Cs2ZnSnTe4 (No. 121) was studied in HSE, where its atomic volume equals 39.6 Å³ per atom.
Cu2SiS3 (No. 44) was studied in GGA-PBEsol, where its atomic volume equals 17.1 Å³ per atom.
AgCuAl2Te4 (I-42m) was studied in DFT-LDA, where its atomic volume equals 27.9 Å³ per atom.
wurtzite BeO (No. 186) (-1% (10-10) biaxial strain) was studied in r²SCAN, where its atomic volume equals 6.7 Å³ per atom. When unstrained BeO (P63mc) is measured, the volume is 6.90 Å³/atom (diffraction).
Ta2VC3 (P4/nmm) was studied in r2SCAN+SOC, where its atomic volume equals 10.5 Å³ per atom.
Within rVV10, Ge2As2Te5 (No. 164) (uniaxial strain ∥ [11-20]: -1.5%) is found to have an atomic volume of 28.9 Å³ per atom.
Within GGA-PBEsol, VPd3 (No. 123) is found to have an atomic volume of 14.1 Å³ per atom. In experiments on VPd3 (I4/mmm), the volume is 14.34 Å³/atom (diffraction).
Within GGA-PBEsol, MoV2 (No. 227) is found to have an atomic volume of 13.9 Å³ per atom.
Cs3Na3P2 (R-3m) was studied in PBEsol+D3, where its atomic volume equals 35.9 Å³ per atom.
Within GGA-PBEsol, ScZrSi4 (F-43m) is found to have an atomic volume of 15.1 Å³ per atom.
Al2B2NAs3 (No. 8) was studied in HSE, where its atomic volume equals 16.2 Å³ per atom.
SnSi3 (No. 115) (at p = 2 GPa) was studied in PET-MAD-S 1.6 (machine-learned potential), where its atomic volume equals 22.9 Å³ per atom.
Within mBEEF, LiYS2 (No. 141) is found to have an atomic volume of 20.6 Å³ per atom.
Within MACE-MPA-0 (machine-learned potential), In3P2As (No. 119) is found to have an atomic volume of 27.6 Å³ per atom.
In4NAs3 (No. 160) (-1.6% (0001) biaxial strain) was studied in GGA-PBEsol, where its atomic volume equals 24.2 Å³ per atom.
Within vdW-DF-cx, Y2ZrScSn4 (No. 8) is found to have an atomic volume of 24.8 Å³ per atom.
Ba2CaB2Se4S2 (No. 2) was studied in HISS, where its atomic volume equals 26.3 Å³ per atom.
Within GGA-PBEsol, ZrV2N (No. 129) is found to have an atomic volume of 12.7 Å³ per atom.
MgSc3Ru2 (No. 123) was studied in r²SCAN, where its atomic volume equals 18.9 Å³ per atom.
Tl2Ga2AlSb5 (R3m) was studied in PET-OMAD-S (machine-learned potential), where its atomic volume equals 31.8 Å³ per atom.
Within HISS, VNi (No. 65) (remark: doubtful: it relaxed to a cell whose proportions differ from the given one's by over 8%) is found to have an atomic volume of 11.6 Å³ per atom.
ZnSc2HfO6 (No. 148) was studied in r²SCAN, where its atomic volume equals 12.1 Å³ per atom.
Within HSE, Cd4SSe3 (R3m) (-1% biaxial strain in the (0001) plane) is found to have an atomic volume of 27.8 Å³ per atom.
Zn4SnTe5 (No. 166) was studied in PET-MAD-S 1.6 (machine-learned potential), where its atomic volume equals 25.1 Å³ per atom.